DFT results

[DFT-HSE06] SrPbAlNbO6 (space group Imm2): calculated least direct gap = 0.53 eV
[DFT-HSE06] CdCN2 (space group R-3m): calculated least direct gap = 3.70 eV
[DFT-r2SCAN] zinc carbodiimide (space group P3121): magnetic moment = 0.00 μB per atom
[DFT-HSE06] Na5Li4Ta3S12 (space group I-42m): magnetic moment = 0.00 μB per atom
[DFT-r2SCAN] orthorhombic dicalcium silicide: formation energy = -0.55 eV per atom; vs experiment: formation enthalpy = -168 kJ/mol (powder, 298 K, Knudsen effusion mass spectrometry and microbalance)
[DFT-PBE] RbMg2Sb2H (space group P3m1): volume = 30.5 Å³ per atom
[DFT-r2SCAN] BaIr2AsP (space group P31): magnetic moment = 0.00 μB per atom
[DFT-r2SCAN] SrIr2As2 (space group P3221), temperature: 300, grain: 50: lattice thermal conductivity along c at 300 K by the Boltzmann equation in r2SCAN = 4.00 W/(m K), share of the lattice thermal conductivity in r2SCAN at 300 K that is left in grains of 50 nm = 52 %